{"formula": "Ca2Co3Cd", "sg": "R-3m, no. 166", "xc": "r2SCAN+rVV10", "elastic constant C13 [GPa]": 39.08, "elastic constant C33 [GPa]": 117.4, "elastic constant C44 [GPa]": 22.81, "max. atomic spin moment m_s [μ_B]": 1.651, "M_orb for the most magnetic atomic species [μ_B]": 0.089, "Voigt-Reuss-Hill Poisson ratio ν_VRH": 0.307}
{"formula": "MgCd2Zn3S6", "sg": "P3m1, no. 156", "case": "ordered, space group P3m1, 29% unlike pairs", "xc": "r2SCAN meta-GGA", "ΔE relative to the P3m1 ordered structure (14% unlike pairs) [meV atom⁻¹]": 1.462}
{"formula": "Ta2ZrS2Se4", "sg": "P3m1", "xc": "OFR2", "R(589 nm) [%]": 25.29, "refractive index at 589 nm": 2.948, "imaginary part of the refractive index at 589 nm": 0.445, "refractive index at 193 nm": 1.986, "imaginary part of the refractive index at 193 nm": 2.083}
{"formula": "Sn3SeTe2", "sg": "P-3m1, no. 164", "case": "under uniaxial strain of -0.5% in the [0001] direction", "xc": "r2SCAN meta-GGA", "average lateral strain [%]": 0.159}
{"formula": "LiAgB2S4", "sg": "I-4, no. 82", "case": "strained +3.38% in shear between [110] and [001]", "xc": "PBEsol+D3(BJ)", "electron band mass [m_0]": 0.44}
{"formula": "Zr6RuSi2", "sg": "P-62m", "xc": "WC", "DOS within ~0.2 eV of E_F [states/eV per atom]": 1.104}
{"formula": "Ta2NbRe4", "sg": "C2/m, no. 12", "xc": "HSE12s", "DOS within ~0.2 eV of E_F [states/eV per atom]": 0.430}
{"formula": "Ti4CrS4", "sg": "I4/m, no. 87", "xc": "MACE-MPA-0 (machine-learned potential)", "cell volume per atom [Å3/atom]": 16.0}
{"formula": "ScAl6GaN8", "sg": "P3m1, no. 156", "case": "under uniaxial strain of +2.4% in the [0001] direction", "xc": "r2SCAN meta-GGA", "cell volume per atom [Å3/atom]": 11.2}
{"formula": "Na2CoF6", "sg": "Fm-3m, no. 225", "xc": "DFT-LDA", "DOS within ~0.2 eV of E_F [states/eV per atom]": 0.756, "spin polarisation near the Fermi level [%]": -100, "max. atomic spin moment m_s [μ_B]": 0.841}
{"formula": "RbSeO2F", "sg": "P2_1/m, no. 11", "case": "+1.6% equibiaxial strain in (001), other strain components zero", "xc": "r2SCAN meta-GGA", "ΔE vs. the undeformed cell [meV atom⁻¹]": 1.001, "average in-plane stress (tensile positive) [GPa]": 0.794}
{"formula": "Se", "sg": "C2221", "case": "-2% uniaxial strain along [010]", "xc": "QSGW", "computed energy band gap [eV]": 1.87, "experiment": "unstrained Se (hexagonal selenium, P3121): band gap = 1.8 eV (quoted experimental value)"}